{"compound": "Ga3PSb2", "space_group": "Imm2, no. 44", "method": "GW (G0W0 from PBE)", "calculated band-gap energy [eV]": 0.81}
{"compound": "PdCuNiSn", "space_group": "Pmn2_1, no. 31", "method": "PBE", "calculated band-gap energy [eV]": 0.00}
{"compound": "HfNiSi4", "space_group": "R-3m, no. 166", "method": "LDA", "calculated band-gap energy [eV]": 0.00}
{"compound": "Rb2AgInCl6 double perovskite", "space_group": "Fm-3m", "method": "HSE06@PBE", "calculated band-gap energy [eV]": 2.23}
{"compound": "ordered Ga0.25Al0.75N", "space_group": "P3m1, no. 156", "system": "-1% (0001) biaxial strain", "method": "HSE06@PBE", "calculated band-gap energy [eV]": 4.76, "expt.": "Ga0.25Al0.75N (alloy, wurtzite, P63mc): band gap 5.25 eV (film, 300 K, deep-UV photoluminescence)"}
{"compound": "InAlN2", "space_group": "C2", "system": "on the lattice of GaAlN2", "method": "HSE06@PBE", "calculated band-gap energy [eV]": 3.11, "expt.": "Al0.5In0.5N (alloy, wurtzite, P63mc): optical gap 2.56 eV (film, sputtered on sapphire, degenerate n-type 10^20-10^21 cm-3, Burstein-Moss shifted)"}
{"compound": "copper(II) chloride", "space_group": "Pnnm, no. 58", "system": "(010) biaxial strain, ε∥ = -3%, ε⊥ = 0", "method": "LDA", "calculated band-gap energy [eV]": 0.00}
{"compound": "AuCu3Sn4", "space_group": "C2/m, no. 12", "method": "PBE", "calculated band-gap energy [eV]": 0.00}
{"compound": "B2NP", "space_group": "P3m1, no. 156", "system": "uniaxially strained by +1% along [1-100]", "method": "B3PW91", "calculated band-gap energy [eV]": 1.62}
{"compound": "KRbCu2O3", "space_group": "R-3m, no. 166", "system": "at a pressure of 3 GPa", "method": "HSE06", "calculated band-gap energy [eV]": 0.00}
{"compound": "Ag2Cu3", "space_group": "R-3m, no. 166", "system": "under +2.25% shear between [1-100] and [0001]", "method": "r2SCAN", "calculated band-gap energy [eV]": 0.00}
{"compound": "Zr2N2S", "space_group": "P63/mmc", "method": "PBEsol", "calculated band-gap energy [eV]": 0.53, "expt.": "Zr2N2S (P63/mmc): optical gap 2.9 eV (film, nanostructure, 99 nm, ellipsometry)"}
{"compound": "AuZn2", "space_group": "I4/mmm", "system": "on the lattice of AuCu2", "method": "WC", "calculated band-gap energy [eV]": 0.00}
{"compound": "MnFeCoNi", "space_group": "Pmm2", "method": "r2SCAN", "remark": "not the ground state", "calculated band-gap energy [eV]": 0.00}
{"compound": "GaBP2", "space_group": "P3m1", "system": "+1% biaxial strain in the (0001) plane", "method": "HSE06@PBE", "calculated band-gap energy [eV]": 1.13}
{"compound": "SbVS4", "space_group": "P3m1, no. 156", "method": "LDA", "calculated band-gap energy [eV]": 0.00}
{"compound": "AlGa3PAs3", "space_group": "Pm, no. 6", "method": "HSE06@PBE", "calculated band-gap energy [eV]": 1.65}
{"compound": "WS2", "space_group": "P63/mmc", "system": "+1.2% biaxial strain in the (0001) plane", "method": "PBEsol0", "calculated band-gap energy [eV]": 2.08, "expt.": "unstrained WS2 (2H, P63/mmc): band gap 1.35 eV (single crystal, 300 K, indirect, optical absorption)"}
{"compound": "lithium niobate", "space_group": "C2/m, no. 12", "method": "HSE06@PBE", "calculated band-gap energy [eV]": 5.61, "expt.": "LiNbO3 (R3c): optical gap 3.9 eV (single crystal)"}
{"compound": "P2TeO8", "space_group": "Pnnm", "system": "+3% biaxial strain in the (001) plane", "method": "PBE", "calculated band-gap energy [eV]": 0.00}
{"compound": "IrCu2Al", "space_group": "R3m, no. 160", "system": "at a pressure of 5 GPa", "method": "LDA", "calculated band-gap energy [eV]": 0.00}
{"compound": "Ca6N2PSb", "space_group": "P4/mmm, no. 123", "method": "PBEsol", "calculated band-gap energy [eV]": 0.47}
{"compound": "K4RuIrO6", "space_group": "C2", "method": "PBEsol", "calculated band-gap energy [eV]": 0.00}
{"compound": "zirconium germanate", "space_group": "I-4m2, no. 119", "system": "+3% (110) biaxial strain", "method": "GW (G0W0 from PBE)", "calculated band-gap energy [eV]": 4.50}
{"compound": "Cd2NF", "space_group": "R-3m", "method": "r2SCAN", "calculated band-gap energy [eV]": 0.00, "expt.": "Cd2NF (alloy, Fm-3m): optical gap 2.48 eV (298 K, UV-vis diffuse reflectance)"}
{"compound": "ordered Hf0.5Zr0.5O2", "space_group": "P-4m2, no. 115", "method": "HSE03", "calculated band-gap energy [eV]": 5.63}
{"compound": "cubic potassium niobate", "system": "+1.5% (001) biaxial strain", "method": "GW (G0W0 from PBEsol)", "calculated band-gap energy [eV]": 2.48}
{"compound": "CaHgAsI", "space_group": "Pmm2, no. 25", "method": "PBEsol", "calculated band-gap energy [eV]": 1.13}
{"compound": "InB3N4", "space_group": "P3m1, no. 156", "method": "PBEsol", "calculated band-gap energy [eV]": 0.00}
{"compound": "Al5P3As2", "space_group": "R3m", "method": "LAK", "calculated band-gap energy [eV]": 2.07}
{"compound": "PbCdS2", "space_group": "Cm, no. 8", "system": "uniaxially strained by -1.5% along [001]", "method": "HSE06@PBE", "calculated band-gap energy [eV]": 1.60}
{"compound": "cubic BaTiO3", "space_group": "Pm-3m", "method": "B3LYP", "calculated band-gap energy [eV]": 3.32, "expt.": "band gap 3.41 eV (thermal gap from high-temperature equilibrium conductivity (above 600 C), conductivity minimum vs PO2)"}